First-principles data

compound; symmetry; case; experiment; theory; remark; result
cubic cadmium zinc telluride (Cd3ZnTe4); P-43m, no. 215; -; -; GW (G0W0@HSE06); -; calculated smallest direct gap 2.031 eV
cubic TiAl7 intermetallic; Fm-3m, no. 225; under biaxial strain of +2% in the (001) plane; -; r2SCAN meta-GGA; -; "density of states within about 0.2 eV of the Fermi level 0.607 states/eV per atom; energy relative to the unstrained cell 5.966 meV/atom; mean in-plane stress, positive in tension 2.862 GPa"
tetragonal strontium tungsten tin oxide (Sr4WSnO8); P4/mmm, no. 123; -; -; r2SCAN meta-GGA; -; "lattice constant a 3.981 Å; lattice constant c 12.82 Å; density 6.385 g/cm³; mean distance to the nearest neighbour 2.143 Å; shortest distance from W to its first shell of neighbours 1.990 Å; longest distance from W to its first shell of neighbours 2.093 Å"
monoclinic Cd5SSeTe3; Cm, no. 8; biaxially strained by +4.5% in the (001) plane, cell otherwise fixed; -; BEEF-vdW; -; calculated smallest direct gap 0.313 eV
A15 Nb3Al; Pm-3n; -; -; MS1; -; volume 17 Å³ per atom
rhombohedral vanadium tin niobium sulfide (VSnNbS6); R3, no. 146; -; -; r2SCAN+D3(BJ); doubtful: it includes the strain energy of another functional's geometry; formation energy -0.9 eV per atom
orthorhombic Mg4SeSTe2; Ama2, no. 40; -; -; r2SCAN meta-GGA; -; volume 29 Å³ per atom
Mn2FeAl3; P4/mmm; +2% biaxial strain in the (001) plane; -; PBEsol+DMFT; -; "largest lasting moment of a d shell in the paramagnet 2.190 μB; largest instantaneous moment of a d shell 2.702 μB"
triclinic HgIn2PbI3Cl; P1, no. 1; P1-ordered, unlike-pair fraction 40%; -; N12; doubtful: it includes the strain energy of another functional's geometry; formation energy -0.5 eV per atom
tetragonal Y8Fe2InGa5 intermetallic; I4/mmm, no. 139; -; -; PET-OMat-S (machine-learned potential); -; lowest optical phonon at the zone centre (negative if imaginary) 49.59 cm⁻¹
monoclinic VAg4 intermetallic; C2/m, no. 12; -; -; DFT (PBEsol); -; formation energy 0.2 eV per atom
CH7N7O4; Pc; at 1.5 GPa; CH7N7O4 (Pc) at ambient pressure: volume 9.59 Å³/atom (293 K, diffraction); DFT-LDA; -; volume 8 Å³ per atom
tetragonal YOBr; P4/nmm, no. 129; -; -; rev-vdW-DF2; -; volume 20 Å³ per atom
MgNi2Te3; P6322; -; -; r2SCAN meta-GGA; -; "lattice constant a 7.102 Å; lattice constant c 5.743 Å; density 6.944 g/cm³; mean distance to the nearest neighbour 2.727 Å; shortest distance from Te to its first shell of neighbours 2.685 Å; longest distance from Te to its first shell of neighbours 2.812 Å"
tetragonal silver tungsten oxide (Ag4WO5); I4/m, no. 87; under biaxial strain of +1% in the (001) plane; -; r2SCAN meta-GGA; -; strain normal to the (001) plane -0.400 %
tetragonal Y2NiGa intermetallic; P4/mmm, no. 123; -; -; r2SCAN meta-GGA; -; "density of states within about 0.2 eV of the Fermi level 0.590 states/eV per atom; mean Fermi velocity 4.348 10⁵ m/s"
hexagonal Pd2Sn3 intermetallic; P63/mmc, no. 194; under biaxial strain of -3% in the (10-10) plane; -; HSE06 hybrid DFT; -; volume 21 Å³ per atom
rhombohedral cadmium mercury zinc telluride (Cd2HgZn2Te5); R3m, no. 160; -; -; r2SCAN meta-GGA; -; hole mass (harmonic mean over directions) 0.182 m_e
orthorhombic tantalum oxide (Ta2O5); Pmmn, no. 59; uniaxially strained by -0.5% along [100]; unstrained Ta2O5 (Amm2): band gap 4.0 eV (powder, diffuse reflectance); EV93; -; calculated smallest direct gap 3.072 eV
FeB; Pnma; -; saturation moment per atom 0.549 μB (powder, magnetometry); r2SCAN meta-GGA; -; net magnetic moment 1.0 μB per atom
hexagonal W2Ir3Co3 intermetallic; P-6m2, no. 187; -; -; LDA (VWN); -; calculated band gap 0.0 eV
tetragonal ScCdIn2 intermetallic; P4/mmm, no. 123; -; -; optPBE-vdW; -; volume 23 Å³ per atom
PtCu; C2; -3.6% biaxial strain in the (100) plane; -; EAM (force field); -; "energy relative to the unstrained cell 35.62 meV/atom; mean in-plane stress, positive in tension -13.30 GPa"
Pb3MgS4; P4/mmm; +3% biaxial strain in the (001) plane; -; SCAN0; -; calculated band gap 1.8 eV